Q: What does r2SCAN meta-GGA give for bcc Cs?
A: The cell length a is 6.276 Å.
As measured, it has a = 6.13 Å (bcc).

Task: estimate the optB88-vdW result for half-Heusler TiPtSn (F-43m).
Answer: cell length a 6.222 Å
In the lab, TiPtSn (F-43m) shows a = 6.16 Å (diffraction).

Task: estimate the BEEF-vdW result for Ag2Nb(S2)(P2S6) (Pnma, No. 62).
Answer: cell length a 12.623 Å, b 27.027 Å and c 6.918 Å
Experiment gives it a = 12.219, b = 26.372, c = 6.752 Å (diffraction, on the paper's own axes).

Task: estimate the r²SCAN+rVV10 result for CsCl-type LuPd (Pm-3m, No. 221).
Answer: cell length a 3.399 Å
When it is measured, a = 3.422 Å (diffraction).